Simulation summary

| Formula | Symmetry | Case | Functional | Remark | Result | measured |
|---|---|---|---|---|---|---|
| Al5As2P3 | R3m | -0.75% biaxial strain in the (0001) plane | r²SCAN+D4 | - | cell volume per atom 21 Å³/atom | - |
| GaAl₂As₃ | #157 | - | PET-MAD-S 1.6 (machine-learned potential) | - | minimum optical phonon frequency ω_min at the Γ point (imaginary modes negative) 71.65 cm⁻¹; lattice thermal conductivity (κxx + κyy + κzz)/3 at room temperature 38.72 W/(m·K); phonon thermal conductivity κph in the plane normal to c at room temperature 39.82 W/(m·K); κL along the c axis at room temperature 36.52 W/(m·K); direction-averaged lattice contribution to the thermal conductivity at room temperature with every element isotopically pure 39.37 W/(m·K) | - |
| ScSi₂TaO₈ | #82 | - | r²SCAN | without LO-TO splitting | ω_max(Γ) 903 cm⁻¹ | - |
| Y₄GePTe₂ | #10 | - | r²SCAN | - | heat of formation -1.6 eV per atom | - |
| L21 HfPd₂In | - | - | optB88-vdW | - | density of states within about 0.2 eV of the Fermi energy 0.614 states/eV per atom; avg. Fermi velocity vF 4.605 10⁵ m/s | - |
| Fe₂Si (diiron silicide) | #164 | - | TM | - | net spin moment 0.7 μ_B/atom | - |
| bct silicon | #139 | ε_[001] = +1.5%, uniaxial | WC | - | cell volume per atom 22 Å³/atom | unstrained Si (Fd-3m): volume 20.02 Å³/atom (diffraction) |
| ScTiB₄ | #191 | - | PET-MAD-S 1.6 (machine-learned potential) | - | minimum optical phonon frequency ω_min at the Γ point (imaginary modes negative) 281.5 cm⁻¹ | - |
| TiAuGa | F-43m | on the lattice of HfAuGa | DD-r²SCANH | - | calculated VBM–CBM gap 0.8 eV | - |
| Ga₄BSb₅ | #44 | lattice fixed to that of Al₄BSb₅ | HISS+SOC | - | calculated minimum direct band gap 0.689 eV | - |
| Pt₇Pd | #225 | - | EAM (force field) | - | modulus of rigidity (Hill average) 63.40 GPa; VRH Young's modulus 177.1 GPa; elastic stiffness coefficient c11 345.1 GPa; elastic stiffness coefficient c12 254.5 GPa; elastic stiffness coefficient c44 79.41 GPa; Poisson's ratio (Voigt–Reuss–Hill average) 0.396 | - |
| Sn4TiS4Se6 | P3m1 | +2.25% biaxial strain in the (0001) plane | HISS | - | calculated minimum direct band gap 1.505 eV | - |
| Mg₆SO₃Se₂ | #1 | (100) in-plane biaxial strain of +3%, no out-of-plane cell relaxation | r²SCAN | - | ε(0) 9 | - |
| inverse Heusler Fe₂CoGa | - | - | revTPSS | - | density of states within about 0.2 eV of the Fermi energy 0.822 states/eV per atom; avg. Fermi velocity vF 2.686 10⁵ m/s; spin polarization around the Fermi energy -37.86 %; largest atomic spin magnetic moment 2.519 μB | - |
| tI16-B₂CO | - | - | RPA@r²SCAN | - | heat of formation -1.0 eV per atom | - |
| TiCo₃B | #221 | - | HSE06 | - | calculated VBM–CBM gap 0.0 eV | - |